Calculated properties

HSE run on Mg2AgZn2Hg (C2/m) finished: ΔHf = -0.13 eV per atom
LDA run on TaBrCl (P3m1, trigonal) finished: elastic modulus C13 = 16.53 GPa, elastic modulus C33 = 47.24 GPa, elastic modulus C44 = 2.64 GPa, VRH Poisson's ratio = 0.383
LDA run on Sn2Pb3Se2Te3 (R3m), -2.4% uniaxial strain along [1-100] finished: total energy per atom referenced to zero strain = 3.258 meV per atom, axial stress under uniaxial loading (tensile positive) = -1.469 GPa
r²SCAN run on Zr2RuZn (P4/mmm, tetragonal) finished: ρ = 8.108 g/cc, average nearest-neighbour interatomic distance = 2.840 Å, cell length a = 3.276 Å, length of lattice vector c = 6.657 Å, ⟨d⟩ from the Zr site to its 14 NNs = 3.042 Å
HSE run on CaCu2Al (P63/mmc, hexagonal) finished: average DOS within approximately ±0.2 eV of the Fermi level = 0.376 states/eV per atom
r²SCAN run on NiPtPd8Bi2 (C2/m), at 1.5 GPa (remark: without LO-TO splitting) finished: maximum zone-center phonon frequency (no LO-TO splitting) = 199 1/cm
PBEsol+U run on pyrite iron disulfide (Pa-3, cubic), 5 GPa finished: average volume per atom = 12.6 Å³/atom; vs experimental value: FeS2 (Pa-3) at ambient pressure: volume = 13.24 Å³/atom (diffraction)
optB86b-vdW run on LaYSbTe (R3m, rhombohedral) finished: ΔHf = -1.42 eV per atom
HSE run on ZrV3P2 (I4mm, tetragonal) finished: lowest optical-branch frequency at the BZ center (negative for an imaginary mode) = 127.2 1/cm
HSE run on AlB2-type zirconium diboride, shear strain of +1.5% between the [0001] and [1-100] directions (remark: without LO-TO splitting) finished: maximum zone-center phonon frequency (no LO-TO splitting) = 801 1/cm
GW (G0W0@HSE06) run on In2Ga2AlAs5 (R3m, rhombohedral), lattice parameters set to In2Ga2AlP5 values finished: calculated direct band gap = 1.651 eV
MACE-MPA-0 (machine-learned potential) run on sodium zinc antimonide (F-43m, cubic) finished: ΔHf = -0.18 eV per atom
revTPSS run on ScRhCuSi2 (I-4m2) finished: average volume per atom = 14.7 Å³/atom
r²SCAN run on Hg5Se4Te (R3m, rhombohedral) finished: lowest optical-branch frequency at the BZ center (negative for an imaginary mode) = 14.87 1/cm
r²SCAN run on KInSi (P-6m2) finished: ρ = 3.196 g/cc, average nearest-neighbour interatomic distance = 2.970 Å, cell length a = 4.455 Å, length of lattice vector c = 5.501 Å, ⟨d⟩ from the In site to its 3 NNs = 2.572 Å
SG4 run on Sc2Pt3Zn (P-3m1, trigonal) finished: ΔHf = -0.97 eV per atom
HSE12s run on Zr3WSi2 (Fmm2, orthorhombic) finished: average volume per atom = 17.6 Å³/atom
HSE run on stannite-type CuMn2InSe4 (I-42m), -2.25% biaxial strain in the (001) plane, other dimensions held finished: lowest optical-branch frequency at the BZ center (negative for an imaginary mode) = 53.22 1/cm
r²SCAN run on AgCd2GaTe4 (Pmn21, orthorhombic) finished: lowest optical-branch frequency at the BZ center (negative for an imaginary mode) = 28.27 1/cm
GGA-PBEsol run on CuZrP2 (P4/nmm, tetragonal) finished: bulk modulus B0 = 150 GPa
optB86b-vdW run on Pb2GeSn (R-3m, rhombohedral) (remark: doubtful: it includes the strain energy of another functional's geometry) finished: ΔHf = 0.25 eV per atom
r²SCAN run on Ti3TaIn2C2 (P3m1) finished: average DOS within approximately ±0.2 eV of the Fermi level = 0.364 states/eV per atom
PBEsol0+SOC run on Sr2Au2SSeF2 (P4mm, tetragonal) finished: calculated bandgap energy = 1.85 eV
PET-MAD-S 1.6 (machine-learned potential) run on silicon ditelluride (I-42d, tetragonal) finished: average volume per atom = 34.0 Å³/atom